Simulation summary

MgZn3As3 (space group Imm2) by r²SCAN → mass per unit volume 5.00 g/cm3, ΔE vs. competing phases 82 meV atom⁻¹, cohesion energy 2.40 eV/atom, DOS(E_F) 0.36 per eV per atom
LaLuB2O6 (space group P-1), (100) surface by r²SCAN → E_surf 0.95 J m-2
Mn2FeCo5Sn2 (space group #139) by r²SCAN → volume per atom 14.4 Å^3/atom
AuVO3 (space group #63) by r²SCAN → total magnetic moment per atom 0.00 μB/atom
Rb2AgFeF6 (space group #225) by r²SCAN+U → mass per unit volume 4.58 g/cm3, ΔE vs. competing phases -13 meV atom⁻¹
RaZn7Sc16O32 (space group #215), compare: mixture by LDA → LDA equilibrium volume 11.76 Å^3/atom, formation energy in the local density approximation -3.265 eV/atom
BiCuMo3O12 (space group P21/c) by r²SCAN → maximum magnetic moment on an individual atom 1.08 μ_B, saturation magnetization 0.00 T, energy gain of the FM state over the most stable alternative spin configuration -2 meV per magnetic atom
ordered Sc1.5In0.5N (space group #194) by r²SCAN+rVV10 → shear modulus G 96 GPa, modulus of elasticity in tension 231 GPa
PtGa (space group #123) by r²SCAN → theoretical energy band gap 0.00 eV; vs lab value: PtGa (B20, P213): band gap 0 eV (a metal, no gap)
ZrTaIr2SnSb (space group #115) by PBEsol → shear modulus G 76 GPa, modulus of elasticity in tension 201 GPa
Na12Ce7O19(O2) (space group #1) by r²SCAN → B_0 62 GPa
Hf2CN (space group P63/mmc) by r²SCAN → total magnetic moment per atom 0.00 μB/atom
Hf2RuPdAs2 (space group I-42d) by r²SCAN → B_0 156 GPa
Mg15Ni16PdO32 (space group I4/mmm) by r²SCAN+U → total magnetic moment per atom 0.00 μB/atom
K4Na4Tl3InAl4F24 (space group #111) by r²SCAN+rVV10 → mass per unit volume 4.73 g/cm3, ΔE vs. competing phases 9 meV atom⁻¹, cohesion energy 4.60 eV/atom
TlAcTe2 (space group #166) by HSE06 → theoretical E_g (direct) 2.27 eV, bandgap calculated with spin–orbit coupling (SOC) 1.62 eV
NbMo4As4 (space group #87) by r²SCAN → volume per atom 17.3 Å^3/atom
TaWN2 (space group #166) by r²SCAN → shear modulus G 177 GPa, modulus of elasticity in tension 450 GPa
BaCuSi (space group #194) by r²SCAN → volume per atom 25.1 Å^3/atom
TaMoN2 (10-12) surface (space group #194) by r²SCAN → electron work function 4.11 eV
Hf8C3N4 (0 0 1) surface (space group #12) by r²SCAN (remark: on the Hf4CN3 side of (001), O next to Hf, H to C) → final-state energy for H2O dissociation onto adjacent sites (r2SCAN) -1.67 eV
zircon DyVO4 by r²SCAN → B_0 145 GPa; vs lab value: bulk modulus 118 GPa (powder, high-pressure X-ray diffraction in boron nitride)
Y2Zr5O13 (space group #1) by r²SCAN → mass per unit volume 5.81 g/cm3, ΔE vs. competing phases 7 meV atom⁻¹, cohesion energy 7.48 eV/atom
Ti2MnCu2Cd2 (space group #139) by r²SCAN → shear modulus G 54 GPa, modulus of elasticity in tension 141 GPa